{"compound": "Tm2O2S", "space_group": "P-3m1", "method": "r2SCAN", "volume [Å³/atom]": 16, "expt.": "volume 15.83 Å³/atom (diffraction)"}
{"compound": "K₃ScSi₂O₇", "space_group": "P6₃/mmc", "method": "r2SCAN", "distance to the next valence band [eV]": 0.00}
{"compound": "NaOH", "space_group": "P2₁/m", "method": "r²SCAN+rVV10", "mean electron effective mass [m_e]": 0.47}
{"compound": "Mg₅CrS₆", "space_group": "C2/m", "method": "HSE06", "calculated band gap [eV]": 2.1}
{"compound": "Gd₃Si₆N₁₁", "space_group": "P4bm", "method": "r2SCAN", "electrons per atom (filled shells, N 2p)": 4.5, "band centre from the valence band top (filled shells, N 2p) [eV]": -3.22}
{"compound": "BaFeN₃", "space_group": "Cmcm", "method": "r2SCAN", "mean spins with what they induce (Fe) [μB]": 2.3}
{"compound": "Fe₆CoPt₅", "space_group": "Immm", "method": "r2SCAN", "electrons per atom (filled shells, Fe 3d)": 6.5, "band centre from the Fermi level (filled shells, Fe 3d) [eV]": -3.35, "electrons per atom (filled shells, Co 3d)": 7.8, "band centre from the Fermi level (filled shells, Co 3d) [eV]": -2.33, "electrons per atom (filled shells, Pt 5d)": 9.1, "band centre from the Fermi level (filled shells, Pt 5d) [eV]": -3.86}
{"compound": "Ni₂BiAs", "space_group": "Pbcm", "method": "r2SCAN", "plasma frequency [eV]": 4.77, "rms Fermi velocity [×10⁵ m/s]": 5.08, "resistivity times mean free path [×10⁻¹⁶ Ω m²]": 11.8, "lowest plasma frequency [eV]": 4.53, "highest plasma frequency [eV]": 4.92, "resistivity times mean free path along best axis [×10⁻¹⁶ Ω m²]": 11.3}
{"compound": "BaSr2In4", "space_group": "Immm", "method": "r2SCAN", "reflectance (450 nm) [%]": 50, "reflectance (550 nm) [%]": 55, "reflectance (633 nm) [%]": 59, "reflectance (650 nm) [%]": 59}
{"compound": "PaSb₂", "space_group": "P4/nmm", "method": "r²SCAN+rVV10", "sizes of spin moments (with spin-orbit coupling, Pa) [μB]": 0.00}
{"compound": "Hf₃NbO", "space_group": "Pm3̄m", "method": "r2SCAN", "formation energy [eV/atom]": -1.1}
{"compound": "Tl2Ag2HfTe4", "space_group": "C2/m", "method": "r²SCAN+rVV10 shifted to the HSE06 gap", "refractive index at 589 nm (at 20° from c)": 4.04, "refractive index at 589 nm (along b)": 4.64, "refractive index at 589 nm (at 42° from a)": 4.79}
{"compound": "BaMn(PO₄)₂", "space_group": "P3̄", "method": "r²SCAN+U", "elastic constant (C11) [GPa]": 146, "elastic constant (C12) [GPa]": 16.6, "elastic constant (C13) [GPa]": 40.8, "elastic constant (C33) [GPa]": 92.1, "elastic constant (C44) [GPa]": 50.5, "elastic constant (C14) [GPa]": 3.3}
{"compound": "RhPtIn₂", "space_group": "P4/mmm", "method": "r2SCAN", "mean Bader charge (Rh) [e]": -0.56, "mean Bader charge (Pt) [e]": -0.99, "mean Bader charge (In) [e]": 0.78}
{"compound": "Na2PaBr6", "space_group": "P-31c", "method": "r²SCAN+rVV10", "nearest neighbours (Pa–Br) [Å]": 2.81, "nearest neighbours (Na–Br) [Å]": 2.94}
{"compound": "Ca₂GeSe₄", "space_group": "P2₁", "method": "r²SCAN + spin-orbit coupling", "valence spin splitting [meV]": 39, "valence spin splitting coefficient α [eV Å]": 0.46, "conduction spin splitting [meV]": 0.00}
{"compound": "PtTe", "space_group": "P4₂/mmc", "method": "HSE06", "calculated band gap [eV]": 0.1, "expt.": "PtTe (R-3m): band gap 0 eV (a metal, no gap)"}
{"compound": "Na₂Ba₂B₁₀O₁₇(OH)₂", "space_group": "C2", "method": "r2SCAN", "energy above hull [meV/atom]": 0.0, "cohesive energy [eV/atom]": 6.22, "density [g/cm³]": 3.42}
{"compound": "ScMnCoGe₂", "space_group": "I4̄m2", "method": "r2SCAN", "electrons per atom (filled shells, Ge 4s)": 1.4, "band centre from the Fermi level (filled shells, Ge 4s) [eV]": -9.58, "electrons per atom (filled shells, Ge 4p)": 3.3, "band centre from the Fermi level (filled shells, Ge 4p) [eV]": -3.65}
{"compound": "Ba₂Ca₂Bi₂Se", "space_group": "I4/mmm", "method": "r²SCAN+rVV10", "gap slope with pressure [meV/GPa]": -48.9, "calculated gap slope with log volume [eV]": 1.68, "calculated least direct gap slope with log volume [eV]": 1.66, "hydrostatic bulk modulus [GPa]": 34.3}
{"compound": "Sr₂Ag(AsO₄)₂", "space_group": "C2/m", "method": "r2SCAN", "electrons per atom (filled shells, Ag 4d)": 9.4, "band centre from the valence band top (filled shells, Ag 4d) [eV]": -3.31, "electrons per atom (filled shells, As 4s)": 0.5, "band centre from the valence band top (filled shells, As 4s) [eV]": -8.73, "electrons per atom (filled shells, As 4p)": 1.2, "band centre from the valence band top (filled shells, As 4p) [eV]": -5.12}
{"compound": "Au₃GaSn", "space_group": "C2/m", "method": "r2SCAN", "formation energy [eV/atom]": -0.1}
{"compound": "NbNiIn", "space_group": "F4̄3m", "method": "r²SCAN shifted to the HSE06 gap", "refractive index at long wavelengths": 6.17, "electronic permittivity": 38.1, "refractive index at 589 nm": 4.36, "onset of direct absorption at 1 per μm [eV]": 0.21, "calculated onset above band gap [eV]": 0.11, "onset of direct absorption at 10 per μm [eV]": 0.94}
{"compound": "MgPdPt₆", "space_group": "P4/mmm", "method": "r2SCAN", "electrons per atom (filled shells, Pd 4d)": 9.3, "band centre from the Fermi level (filled shells, Pd 4d) [eV]": -2.70, "electrons per atom (filled shells, Pt 5d)": 9.0, "band centre from the Fermi level (filled shells, Pt 5d) [eV]": -3.33}